Calculations on La4Ir4ZnPd3 (space group P2/m) with PET-OMAD-S (machine-learned potential) yield an E_f of -0.75 eV/atom.
With PBEsol+D3, we obtain for Zn2In2PNO2 (space group Pm) (remark: doubtful: it includes the strain energy of another functional's geometry) an E_f of -0.69 eV/atom.
With PBEsol, we obtain for Cu2Ga4P2Se3S (space group C2) an E_f of -0.46 eV/atom.
With r2SCAN, we obtain for tetragonal palladium(II) fluoride an E_f of -1.26 eV/atom. When PdF2 (P42/mnm) is measured, the formation enthalpy is -495 kJ/mol (at 298 K, by solution calorimetry).
Calculations on yttrium monoxide (space group R-3m) with HSE06 (remark: doubtful: it includes the strain energy of another functional's geometry) yield an E_f of -3.03 eV/atom.
With HSE06, we obtain for Ti5NbAl6 (space group Immm) (remark: doubtful: it includes the strain energy of another functional's geometry) an E_f of -0.45 eV/atom.
Calculations on Sn2Ni4SeS5 (space group Cm) with PBEsol yield an E_f of -0.42 eV/atom.
With optPBE-vdW, we obtain for WRh4Pt4 (space group I4/mmm) (remark: doubtful: it includes the strain energy of another functional's geometry) an E_f of -0.18 eV/atom.
With HSE06, we obtain for BaZrNb2O8 (space group P-3m1) an E_f of -3.03 eV/atom.
With r2SCAN, we obtain for MgCdSeTe (space group Cc) an E_f of -0.95 eV/atom.
With PBEsol, we obtain for Sr2PdNiAs4 (space group Amm2) an E_f of -0.79 eV/atom.
With r2SCAN, we obtain for KAgF3 (space group Pm-3m) an E_f of -2.06 eV/atom.
Calculations on InTeS2 (space group R-3m) with r2SCAN+D3(BJ)-ATM yield an E_f of -0.45 eV/atom.
With rev-vdW-DF2, we obtain for CaPS3 (space group C2/m) an E_f of -1.14 eV/atom.
With SevenNet-0 (machine-learned potential), we obtain for NaLiTa2S4 (space group P-3m1) an E_f of -1.22 eV/atom.
With PET-OMat-S (machine-learned potential), we obtain for ZrNbNiSi2 (space group C2/m) an E_f of -0.80 eV/atom.
Calculations on Sr3CaGe2S8 (space group C2) with r2SCAN yield an E_f of -1.59 eV/atom.
Calculations on Ni6SnTeSe (space group I4mm) with MACE-MPA-0 (machine-learned potential) yield an E_f of -0.21 eV/atom.
With BEEF-vdW, we obtain for SrIr2CuGa4 (space group R-3m) (remark: doubtful: it includes the strain energy of another functional's geometry) an E_f of -0.36 eV/atom.
With r2SCAN, we obtain for ordered AgTe0.5S0.5 (space group Cmc2_1) (remark: doubtful: it includes the strain energy of another functional's geometry) an E_f of -0.03 eV/atom.
Calculations on chalcopyrite silver indium selenide with PBEsol yield an E_f of -0.37 eV/atom. Experimentally, it has a formation enthalpy of -241.8 kJ/mol.
Calculations on Hf2Zn2Ga (space group P4/mbm) with SevenNet-l3i5 (machine-learned potential) yield an E_f of -0.28 eV/atom.
Calculations on Fe2RuCo5Ni2 (space group Cm) with MACE-MPA-0 (machine-learned potential) yield an E_f of 0.06 eV/atom.
With PBEsol, we obtain for MgPdO3 (space group R-3) an E_f of -1.45 eV/atom.
Calculations on ScPd7Ge2 (space group I4/mmm) with SevenNet-l3i5 (machine-learned potential) yield an E_f of -0.64 eV/atom.
With r2SCAN, we obtain for BaSiSe3 (space group C2/m) an E_f of -1.33 eV/atom.
Calculations on Ag2In (space group I4_1/amd) with PBEsol yield an E_f of -0.04 eV/atom.
Calculations on Ag4TiSiTe6 (space group Cm) with r2SCAN+rVV10 (remark: doubtful: it includes the strain energy of another functional's geometry) yield an E_f of -0.18 eV/atom.
With r2SCAN, we obtain for MgCe6Sn (space group P4/mmm) (remark: doubtful) an E_f of -0.24 eV/atom.
Calculations on BaAs3 (space group C2/m) with revTPSS (remark: doubtful: it includes the strain energy of another functional's geometry) yield an E_f of -0.71 eV/atom.
With r2SCAN, we obtain for Cu4Cd2Si2Te5S3 (space group P1) an E_f of -0.34 eV/atom.
Calculations on Nb3Ge2 (space group P4/mbm) with HSE06 (remark: doubtful: it includes the strain energy of another functional's geometry) yield an E_f of -0.56 eV/atom.